Computed values

1. Li4VO4 (I-4, no. 82): PBE magnetization M 0.1 μB per atom
2. Co3LaB (Pm-3m, no. 221): LDA magnetization M 0.1 μB per atom
3. MnTiO2Br2 (Pmm2, no. 25): rev-vdW-DF2 magnetization M 0.0 μB per atom
4. Ca3Mn2O7 (Cmcm, no. 63): B3LYP magnetization M 0.5 μB per atom
5. PbFe2SnO6 (R3, no. 146): HSE03 magnetization M 0.0 μB per atom
6. Co2PdFe (P21/m, no. 11): PBEsol magnetization M 1.6 μB per atom
7. MnZn3 (P4/mmm, no. 123), +1.6% biaxial (001) strain at constant perpendicular cell length: LDA magnetization M 0.0 μB per atom
8. WReS3Se (P3m1, no. 156): r²SCAN magnetization M 0.1 μB per atom
9. Ce2SbO2 (I4/mmm), on the lattice of Ce2BiO2: PBE magnetization M 0.2 μB per atom
10. MgNiCr4O8 (F-43m, no. 216), +1.2% biaxial strain parallel to (111): LDA magnetization M 0.9 μB per atom
11. Co9Mn5 (P3m1, no. 156): PBE (remark: doubtful) magnetization M 0.6 μB per atom
12. MnFe2Si (Fm-3m, no. 225): RPBE magnetization M 0.8 μB per atom [lab value: saturation moment per atom 0.4625 μB (2 K, spontaneous magnetization)]
13. La2CoTiO6 (Fm-3m): PBE (remark: not the ground state) magnetization M 0.3 μB per atom
14. Mn2CoO3 (Immm, no. 71), -0.8% biaxial strain parallel to (001): PBEsol magnetization M 1.9 μB per atom
15. Sr2MnB6O12 (R-3, no. 148): PBE+U magnetization M 0.2 μB per atom
16. V2SSe3 (P3m1, no. 156), -1% biaxial strain parallel to (0001): optB86b-vdW magnetization M 0.3 μB per atom